Calculated properties

According to r2SCAN+U, Cr2SiO4 in I-42m, no. 121 has a V/N of 11.8 Å³ per atom. When Cr2SiO4 (Fddd) is measured, the volume is 10.89 Å³/atom (diffraction).

At the r2SCAN level, KNi4Al2As2 in P4/mmm shows a bulk modulus B0 of 60 GPa.

According to r2SCAN, Sr3Sc2O5Se in P4/mmm has an optical dielectric constant calculated with r2SCAN of 4.36.

At the r2SCAN level, cubic Sn3Y (111) shows a work function Φ of 3.94 eV.